Calculations on 2×2×2 charge-density-wave TiSe₂ with r²SCAN+rVV10 yield a cell volume per atom of 22.1 Å³/atom. Experimentally, TiSe2 (P-3m1) has a volume of 21.80 Å³/atom (diffraction).
With r²SCAN+rVV10, we obtain for KTl₂TaS₄ [Pmn2₁, #31] a cell volume per atom of 31.5 Å³/atom.
Calculations on Sc₂NiRu [P4/mmm, #123] with r2SCAN yield a cell volume per atom of 15.9 Å³/atom.
With r2SCAN, we obtain for Sr₃CuSb₂O₉ [C2/m, #12] a cell volume per atom of 12.8 Å³/atom.
With r²SCAN+U+rVV10, we obtain for RbKMnCl₄ [P2₁/m, #11] a cell volume per atom of 30.0 Å³/atom.
With r2SCAN, we obtain for Ca₂RhAs₂ [C2/m, #12] a cell volume per atom of 21.5 Å³/atom.
With r²SCAN+rVV10, we obtain for Ba₃Ag₄Bi₄ [Immm, #71] a cell volume per atom of 29.7 Å³/atom.
With r²SCAN+rVV10, we obtain for α-Cs₃Sb₂Cl₉ [P3̄m1, #164] a cell volume per atom of 32.1 Å³/atom. Experiment gives Cs3Sb2Cl9 (P321) a volume of 33.68 Å³/atom (diffraction).